Simulation summary

Formula; Symmetry; System; Method; Remark; Result; experiment
tetragonal tin fluoride (SnF4); No. 139; -; PBEsol; -; calculated smallest valence-to-conduction band gap at the same k-point 3.428 eV; -
orthorhombic ordered PbGe0.5Si0.5O4; No. 35; -; r2SCAN; -; compression modulus 192 GPa; -
monoclinic Nb3AsP2; No. 8; Cm ordering, 42% unlike pairs; PET-MAD-S 1.6 (machine-learned potential); -; relative energy vs. the Cm ordering with 25% heteroatomic pairs 4.464 meV atom⁻¹; -
Sc3In2GaN6; P3m1; -; PBEsol; -; cell volume per atom 11.4 Å^3/atom; -
cubic rubidium chromium fluoride (Rb2CrF6); No. 225; -; revTPSS; -; calculated band-gap energy 0.00 eV; -
orthorhombic In3AsSb2; No. 44; -1.5% uniaxial strain parallel to [100]; PBEsol; -; "strain energy 1.460 meV atom⁻¹; axial stress under uniaxial loading (tensile positive) -0.939 GPa"; -
monoclinic Zn2As2O7; No. 12; -; PBEsol; -; cell volume per atom 11.9 Å^3/atom; Zn2As2O7 (C2/c): volume 12.13 Å³/atom (240 K, diffraction)
Li2PtF6; P42/mnm; +1% biaxial strain in the (001) plane; PBE; -; calculated smallest valence-to-conduction band gap at the same k-point 2.264 eV; -
tetragonal scandium titanium nitride (ScTiN2); No. 123; -; r2SCAN; -; Debye temperature derived from elastic moduli 945.8 K; -
trigonal intermetallic CaMg2Bi2; No. 164; -; PBEsol+D3(BJ)-ATM; -; Debye temperature derived from elastic moduli 227.2 K; -
orthorhombic titanium tantalum ruthenium germanide (Ti2TaRu3Ge3); No. 38; -; RPBE; -; DOS within ~0.2 eV of EF 0.602 states/eV per atom; -
cubic perovskite SrTiO3; -; -1.2% equibiaxial strain in (110); MACE-MPA-0+D3(BJ) (machine-learned potential); -; cell volume per atom 11.8 Å^3/atom; unstrained SrTiO3 (Pm-3m): volume 11.91 Å³/atom (diffraction)
orthorhombic barium lead hafnium oxide (BaPbHf2O6); No. 38; -; SevenNet-0 (machine-learned potential); -; "arithmetic mean of the Voigt and Reuss shear moduli 75.27 GPa; VRH Young's modulus 192.4 GPa; Poisson's ratio (Voigt–Reuss–Hill average) 0.278; polycrystalline P-wave velocity 5.213 km/s; polycrystalline shear wave velocity 2.892 km/s; Debye temperature derived from elastic moduli 391.4 K"; -
CsSnClI2; Pmmm; -; LAK; doubtful: it includes the strain energy of another functional's geometry; E_f -1.32 eV per atom; -
InTe; Fm-3m; at 1 GPa; PBE+D3(BJ); -; DOS within ~0.2 eV of EF 0.449 states/eV per atom; -
CsCl-type AgF; -; -2% equibiaxial strain in (001); LDA; -; cell volume per atom 12.2 Å^3/atom; unstrained AgF (Fm-3m): volume 14.89 Å³/atom (diffraction)